KNaTe (Pnma): theory against experiment

Volume: measured: 33.78 Å³/atom (diffraction) | calculated: BLYP 36.5 Å³/atom; HSE06 33.99 Å³/atom; MACE-MPA-0 (machine-learned potential) 34.28 Å³/atom; PBEsol 33.03 Å³/atom; WC 33.25 Å³/atom; HSE06+D3 31.01 Å³/atom; r2SCAN 33.98 Å³/atom; PET-OMat-S (machine-learned potential) 34.89 Å³/atom; PBE 34.8 Å³/atom; r2SCAN+rVV10 33.19 Å³/atom